DFT results

cubic Na$_{2}$CdZnF$_{6}$ [Fm$\bar{3}$m, #225] / HSE06 / volume per atom: 15 Å^3/atom
4H-SnS$_{2}$, at 1.5 gigapascals / r²SCAN+D3(BJ) / volume per atom: 22 Å^3/atom
triclinic InSb$_{2}$Te [P$\bar{1}$, #2], (010)-plane biaxial strain: -0.5% / PBEsol / volume per atom: 29 Å^3/atom
orthorhombic Rb$_{3}$TaTe$_{2}$Po$_{2}$ [Fmm2, #42] / PBEsol / volume per atom: 43 Å^3/atom
rhombohedral Pd$_{2}$CuSn$_{4}$ [R$\bar{3}$m, #166], (10$\bar{1}$0)-plane biaxial strain: -0.8% / PBEsol / volume per atom: 20 Å^3/atom
chalcopyrite AgInSe2 [I-42d], +0.5% biaxial strain in the (110) plane / r²SCANh / volume per atom: 28 Å^3/atom [expt.: unstrained AgInSe2 (I-42d): volume 27.27 Å³/atom (diffraction)]
CsCl-type RuSi [Pm$\bar{3}$m, #221], -3.6% [111] uniaxial strain / r2SCAN / volume per atom: 12 Å^3/atom
SnSiGe2 [R3m], +1.5% biaxial strain in the (0001) plane / rev-vdW-DF2 / volume per atom: 26 Å^3/atom
monoclinic InAl$_{4}$AsPSb$_{3}$ [Cm, #8] / PET-OMat-S (machine-learned potential) / volume per atom: 28 Å^3/atom
Cs2NaTaSe4 [I-42m] / MACE-MPA-0+D3(BJ) (machine-learned potential) / volume per atom: 34 Å^3/atom
orthorhombic CdP$_{2}$ [Pna2$_{1}$, #33] / MS-PBEl / volume per atom: 24 Å^3/atom [expt.: volume 23.07 Å³/atom (diffraction)]
tetragonal LaAuZnGa$_{2}$ [I$\bar{4}$m2, #119] / AM05 / volume per atom: 20 Å^3/atom
trigonal SnPt$_{2}$Se$_{6}$ [P$\bar{3}$m1, #164] / rVV10 / volume per atom: 23 Å^3/atom
tetragonal LaYNb$_{2}$O$_{8}$ [I$\bar{4}$, #82] / PBEsol / volume per atom: 13 Å^3/atom
MgNi2Al [P63/mmc] / HSE06 / volume per atom: 14 Å^3/atom
rhombohedral Hf$_{2}$ZrC$_{2}$ [R$\bar{3}$m, #166] / r2SCAN / volume per atom: 15 Å^3/atom
AuCuSb2 [Amm2] / PET-OMat-S (machine-learned potential) / volume per atom: 24 Å^3/atom
Pt10SnGe [P-1] / optB88-vdW / volume per atom: 16 Å^3/atom
tetragonal NbRh$_{2}$Zn [P4/mmm, #123] / vdW-DF2 / volume per atom: 16 Å^3/atom
B2 VRu [Pm$\bar{3}$m, #221], (110)-plane biaxial strain: -1.5% / rev-vdW-DF2 / volume per atom: 13 Å^3/atom [expt.: unstrained VRu (Pm-3m): volume 13.37 Å³/atom (diffraction)]
orthorhombic CdZnSeTe [Pmm2, #25] / SOGGA / volume per atom: 28 Å^3/atom
A15 Mo$_{3}$Sn [Pm$\bar{3}$n, #223] / LAK / volume per atom: 17 Å^3/atom
orthorhombic Ti$_{2}$AgAl$_{3}$ [Cmmm, #65], (010)-plane biaxial strain: +1.5% / HSE12 / volume per atom: 16 Å^3/atom
rhombohedral LaH$_{2}$Br [R$\bar{3}$m, #166], at 6 gigapascals / HSE06+D3 / volume per atom: 16 Å^3/atom